Computed values

Q: What does r²SCAN+U give for Ga1 In1 O3 (space group R3c) (spin polarization neglected)?
A: The V/N is 11.0 Å³/atom.
In the lab, Ga1 In1 O3 (P63/mmc) shows a volume of 11.42 Å³/atom (diffraction).

Task: estimate the r²SCAN+D4 result for Hf1 Mo1 O7 Se1 (space group P3).
Answer: V/N 17.4 Å³/atom

Q: What does r²SCAN+rVV10 give for Be1 Ti1 (space group Pm-3m)?
A: The net magnetic moment μ is 0.00 Bohr magnetons per atom.

Q: What does DFT-PBE give for Cd3 Zr5 (space group P63/mcm)?
A: The ΔE_f is 0.00 eV atom⁻¹.

Q: What does r²SCAN+rVV10 give for CsRb2NaBr4 (space group Pmm2)?
A: The V/N is 38.6 Å³/atom.

Task: estimate the DFT (r2SCAN) result for TiNiSi-type NbOsSi.
Answer: mass per unit volume 11.55 g cm⁻³, formation energy with respect to competing phases -138 meV per atom, cohesive energy per atom 7.04 eV atom⁻¹ and density of states at the Fermi energy 0.64 per eV per atom

Task: estimate the DFT-PBE result for Ag2 Cs2 Te4 Ti1 (space group P42/nnm).
Answer: V/N 37.4 Å³/atom

Task: estimate the DFT (r2SCAN) result for O3-NaVS2 (space group R-3m).
Answer: mass per unit volume 3.19 g cm⁻³, formation energy with respect to competing phases -46 meV per atom and cohesive energy per atom 4.24 eV atom⁻¹

Task: estimate the DFT (r2SCAN) result for Be1 N4 Nb2 (space group I-4).
Answer: V/N 13.0 Å³/atom

Task: estimate the DFT (r2SCAN) result for LaPd2P2 (space group I4/mmm).
Answer: net magnetic moment μ 0.00 Bohr magnetons per atom

Task: estimate the DFT-PBE result for Cr3Si-type Mo3Sn.
Answer: mass per unit volume 10.08 g cm⁻³, formation energy with respect to competing phases 65 meV per atom, cohesive energy per atom 5.46 eV atom⁻¹ and density of states at the Fermi energy 0.60 per eV per atom

Task: estimate the DD-r²SCANH with spin-orbit coupling result for K3 S4 Sb1 (space group I-43m).
Answer: computed energy band gap 4.58 eV

Task: estimate the DFT (r2SCAN) result for Cs4 O4 Pb1 (space group P-1).
Answer: energy required to liberate one O2 molecule 3.31 eV per molecule and first-step weight loss due to O2 release 2.0 %

Q: What does r²SCAN+U give for As1 Cr1 Cu1 O5 (space group C2/c)?
A: The mass per unit volume is 5.02 g cm⁻³ and the formation energy with respect to competing phases is 20 meV per atom.

Task: estimate the DFT (r2SCAN) result for Mn2 Sb3 V1 (space group P63/mmc).
Answer: compression modulus 68 GPa

Task: estimate the DD-r²SCANH with spin-orbit coupling result for Mg1 O3 Te1 (space group R-3).
Answer: computed energy band gap 6.00 eV

Q: What does DFT (r2SCAN) give for Mo1 Re1 Si4 (space group P4/mmm)?
A: The V/N is 13.2 Å³/atom.

Task: estimate the hybrid DFT (HSE06) result for Fe1 H2 O4 V1 (space group Fdd2).
Answer: computed energy band gap 2.38 eV

Q: What does DFT (r2SCAN) give for CdI2-type TiTe2?
A: The ΔE_f is -0.83 eV atom⁻¹.
Experiment gives it a formation enthalpy of -50.9 kcal/mol, or -0.736 eV/atom.

Task: estimate the hybrid DFT (HSE06) result for Ac1 O6 Ra2 Sb1 (space group P63mc).
Answer: computed direct band gap 4.29 eV, mass per unit volume 7.80 g cm⁻³ and formation energy with respect to competing phases 90 meV per atom

Task: estimate the r²SCAN+rVV10 result for Au2 Ba1 F4 (space group P4/mmm).
Answer: net magnetic moment μ 0.00 Bohr magnetons per atom

Q: What does DFT (r2SCAN) give for strontium-intercalated graphite (SrC6)?
A: The compression modulus is 143 GPa.

Task: estimate the DFT (r2SCAN) result for Ga1 Pa1 Rh2 (space group P63/mmc).
Answer: mass per unit volume 11.84 g cm⁻³, formation energy with respect to competing phases 28 meV per atom, cohesive energy per atom 5.89 eV atom⁻¹ and density of states at the Fermi energy 0.71 per eV per atom

Task: estimate the DFT (r2SCAN) result for K1 Pt2 Si2 (space group I4/mmm).
Answer: V/N 19.4 Å³/atom